DFT results

When Zr₃Ti₃In₂C₂ (P4̄m2) is calculated with SevenNet-l3i5 (machine-learned potential), the mean atomic volume is 17.3 Å^3/atom.
When AlPS₄ (P4̄2c) (+1.6% equibiaxial strain in (001)) is calculated with DFT-LDA, the calculated E_g is 2.27 eV.
We ran GGA-PBE on BeCd3Hg3S7 (R3m) and found that its CBM effective mass is 0.07 m₀.
When willemite-II Si₃N₄ (I4̄3d) (+2% axial strain in the [111] direction) is calculated with r²SCAN, the mean atomic volume is 9.7 Å^3/atom. In the lab, unstrained Si3N4 (P63/m) shows a volume of 10.39 Å³/atom (150 K, diffraction).